First-principles data

LaCuOSe (P4/nmm), -2.4% biaxial strain in the (001) plane by DFT-PBEsol -> average volume per atom 17.1 Å³ per atom; vs observed: unstrained LaCuOSe (P4/nmm): volume = 18.19 Å³/atom (diffraction)
2H-tungsten diselenide (P63/mmc, #194) by DFT (LDA) -> average volume per atom 19.5 Å³ per atom; vs observed: volume = 20.15 Å³/atom (diffraction)
sellaite (magnesium fluoride) by PW91 -> average volume per atom 11.6 Å³ per atom; vs observed: volume = 10.88 Å³/atom (diffraction)
zirconium (Fm-3m, #225) by DFT-PBEsol -> average volume per atom 22.3 Å³ per atom; vs observed: Zr (Im-3m): volume = 23.72 Å³/atom (diffraction)